Calculated properties

| compound | symmetry | case | experiment | functional | result |
|---|---|---|---|---|---|
| C54 TiSi2 | Fddd | -1.2% biaxial strain in the (001) plane | unstrained TiSi2 (Fddd): volume = 14.14 Å³/atom (diffraction) | PBEsol | volume 14 Å³ per atom |
| Pb2SnS2I2 | C2/m | - | - | r²SCAN+SOC | mean electron mass 0.36 electron masses |
| MnK2F2Cl4 | I4/mmm | - | - | HSE06 | density 2.410 g/cm³; mean distance to the nearest neighbour 2.352 Å; lattice constant a 6.869 Å; lattice constant c 9.139 Å; mean distance from K to its 12 nearest neighbours 3.382 Å |
| Li5NI2 | Immm | - | - | PET-OMAD-S (machine-learned potential) | energy of formation -0.9 eV per atom |
| Sc2Te2S | R-3m | - | - | vdW-DF2 | computed band gap 0.3 eV |
| AlB2-type manganese diboride | - | +0.75% uniaxial deformation along [1-100] | unstrained MnB2 (P6/mmm): band gap = 0 eV (a metal, no gap) | HSE06 | computed band gap 0.0 eV |
| wurtzite CdTe | P63mc | +0.75% biaxial strain in the (11-20) plane | - | PBEsol | lowest optical phonon at the zone centre (negative if imaginary) 27.78 cm⁻¹ |
| ZrCaSb2 | R3m | - | - | r2SCAN | lowest optical phonon at the zone centre (negative if imaginary) 111.0 cm⁻¹ |